DFT results

wurtzite cadmium selenide, -1% biaxial strain in the (11-20) plane
functional: PET-OMat-S (machine-learned potential)
volume: 29.6 Å^3/atom
experimental value: unstrained CdSe (P63mc): volume = 28.05 Å³/atom (diffraction)

rhombohedral NiCoGe2Si2 in R3m, rhombohedral
functional: GGA-PBEsol
bulk elastic modulus: 151 GPa